Q: What does vdW-DF-C09 give for BN in P-6m2?
A: The mean atomic volume is 8.5 Å3/atom.
Experiment gives BN (F-43m) a volume of 5.91 Å³/atom (diffraction).

Q: What does DFT-LDA give for AlAs2In2P in I-4m2?
A: The mean atomic volume is 24.8 Å3/atom.

Q: What does PET-MAD-S 1.6 (machine-learned potential) give for niobium nitride in P63mc?
A: The mean atomic volume is 13.1 Å3/atom.
In the lab, NbN (Fm-3m) shows a volume of 10.52 Å³/atom (diffraction).

Task: estimate the GGA-PBEsol result for GeNi3PtSi3 in Pm (external pressure of 4 GPa).
Answer: mean atomic volume 12.7 Å3/atom

Task: estimate the GGA-PBEsol result for Bi2RuFeO6 in P4/mmm.
Answer: mean atomic volume 11.8 Å3/atom

Task: estimate the GGA-PBEsol result for ordered Hf0.6Zr0.4N in R-3m.
Answer: mean atomic volume 11.5 Å3/atom

Q: What does MACE-MPA-0 (machine-learned potential) give for Pb2Pd in I4/mcm?
A: The mean atomic volume is 24.3 Å3/atom.
In the lab, it shows a volume of 22.95 Å³/atom (diffraction).

Task: estimate the r2SCAN meta-GGA result for PbRhPAs in P3m1.
Answer: mean atomic volume 24.3 Å3/atom

Task: estimate the revPBE result for NiPtSi in F-43m (external pressure of 10 GPa).
Answer: mean atomic volume 14.2 Å3/atom

Task: estimate the PBE+U result for CoF7Nb in P21/m.
Answer: mean atomic volume 15.0 Å3/atom

Task: estimate the MACE-MPA-0+D3(BJ) (machine-learned potential) result for GaLuO3 in P63/mmc.
Answer: mean atomic volume 11.9 Å3/atom

Q: What does MACE-MPA-0 (machine-learned potential) give for C5NbTa2Ti2 in R3m ((10-10) in-plane biaxial strain of +1%)?
A: The mean atomic volume is 11.0 Å3/atom.

Q: What does SevenNet-0 (machine-learned potential) give for cotunnite-type SrH2 in Pnma (-3.6% biaxial strain in the (001) plane)?
A: The mean atomic volume is 14.2 Å3/atom.
In experiments on unstrained SrH2 (Pnma), the volume is 14.93 Å³/atom (293 K, diffraction).

Q: What does PET-OMAD-S (machine-learned potential) give for TiCrC2 in R-3m (+0.75% biaxial strain in the (11-20) plane)?
A: The mean atomic volume is 9.0 Å3/atom.

Q: What does revTPSS give for cubic strontium zirconate in Pm-3m?
A: The mean atomic volume is 14.4 Å3/atom.
When SrZrO3 (Pnma) is measured, the volume is 13.79 Å³/atom (diffraction).

Task: estimate the GGA-PBE result for ordered Sn0.25Si0.25Ge0.5 in I-42d.
Answer: mean atomic volume 25.7 Å3/atom

Task: estimate the optB88-vdW result for Mg2Sb2Sr in P-3m1.
Answer: mean atomic volume 31.1 Å3/atom
In the lab, Mg2Sb2Sr (P-3m1) shows a volume of 29.96 Å³/atom (diffraction).

Q: What does DFT-LDA give for GaBNP in P3m1 (at 0.5 GPa)?
A: The mean atomic volume is 12.7 Å3/atom.

Task: estimate the GFN1-xTB (tight binding) result for Nb2ReS8W in Pmm2 ((001) in-plane biaxial strain of -3%) (remark: doubtful: it relaxed to a cell whose proportions differ from the given one's by over 8%).
Answer: mean atomic volume 15.3 Å3/atom

Task: estimate the GGA-PBEsol result for Sr2FeNbO6 in P4/mmm (+3% biaxial strain in the (110) plane).
Answer: mean atomic volume 12.7 Å3/atom

Q: What does GGA-PBE give for MnNiAl in P63/mmc (-1% uniaxial strain along [1-100])?
A: The mean atomic volume is 12.6 Å3/atom.

Q: What does GFN1-xTB (tight binding) give for ordered Si0.5Sn0.5 in Pm-3m?
A: The mean atomic volume is 17.2 Å3/atom.

Task: estimate the PBE+D3(BJ) result for ordered Mg0.5Zn1.5SnO3 in Pmm2 (external pressure of 6 GPa).
Answer: mean atomic volume 13.0 Å3/atom

Task: estimate the rigid-ion Morse (force field) result for Ba2O9SrTi3 in Cmmm ((001) in-plane biaxial strain of -2%).
Answer: mean atomic volume 12.4 Å3/atom